First-principles data

| Formula | Symmetry | System | experiment | Functional | Remark | Highest optical phonon frequency at Γ [cm^-1] |
|---|---|---|---|---|---|---|
| Fr4CdP2 | R-3m, no. 166 | - | - | PET-MAD-S 1.6 (machine-learned potential) | without LO-TO splitting | 340 |
| Li2ZnBr2I2 | P1 | - | - | HSE06 | without LO-TO splitting | 316 |
| Mg2SiTe4 | I-42m, no. 121 | - | - | PBEsol | without LO-TO splitting | 369 |
| K2PdZn2Cl8 | C2/m | - | - | PBEsol | without LO-TO splitting | 375 |
| Ti2In3 | P4/m | - | - | MACE-MPA-0 (machine-learned potential) | without LO-TO splitting | 202 |
| Fe9Co2Mn | P4/mmm, no. 123 | - | - | MEAM (force field) | without LO-TO splitting | 287 |
| Ga3AlBN5 | R3m, no. 160 | - | - | PBEsol | without LO-TO splitting | 1094 |
| CClN | Pmmn, no. 59 | P = 4.5 GPa | CClN (Pmmn) at ambient pressure: highest zone-centre phonon 2210 cm⁻¹ (polycrystal, 78 K, Raman) | LDA | without LO-TO splitting | 2258 |